Calculated properties

sodium cyanate (Cm), no spin; r2SCAN meta-GGA; V/N: 13.7 A^3/atom
AlSc2Si2 (P4/mbm); r2SCAN meta-GGA; V/N: 17.3 A^3/atom
Zn2CdMgS4 (I-42m); r2SCAN meta-GGA; V/N: 21.7 A^3/atom
Mn5Ge (Cmmm); r2SCAN meta-GGA; V/N: 14.8 A^3/atom
fcc hafnium metal; r2SCAN meta-GGA; V/N: 22.4 A^3/atom; vs experiment: Hf (P63/mmc): volume 22.38 Å³/atom (diffraction)
Fe3Sc2Si (P63/mmc); r2SCAN meta-GGA; V/N: 14.5 A^3/atom
RuSi2 (Cmce); r2SCAN meta-GGA; V/N: 13.9 A^3/atom
thortveitite (Sc2Si2O7) (C2/m); r2SCAN meta-GGA; V/N: 11.5 A^3/atom; vs experiment: volume 11.47 Å³/atom (diffraction)
AgIn(SeO4)2 (C2/m); r2SCAN meta-GGA; V/N: 14.6 A^3/atom
Zn2SrO3 (Immm); r2SCAN meta-GGA; V/N: 12.3 A^3/atom
orthorhombic magnesium germanium nitride (Pna21); r2SCAN+rVV10; V/N: 11.7 A^3/atom
Sn2Nb (Fddd); r2SCAN meta-GGA; V/N: 22.5 A^3/atom; vs experiment: volume 22.19 Å³/atom (diffraction)
Ni3MnGe2 (P63/mmc); r2SCAN meta-GGA; V/N: 12.4 A^3/atom
Ta2HfN (P4/nmm); r2SCAN meta-GGA; V/N: 15.1 A^3/atom
Be16NiTa2 (R3m); r2SCAN meta-GGA; V/N: 8.8 A^3/atom
Ga2GeSe (I-42d); r2SCAN+rVV10; V/N: 23.4 A^3/atom